DFT-PBEsol predicts that TlBiS2 (thallium bismuth disulfide) (space group #194) (in the unit cell of TlInS2) has a bulk modulus of 71 GPa. In experiments on TlBiS2 (R-3m), the bulk modulus is 37.65 GPa (powder, equation of state under pressure).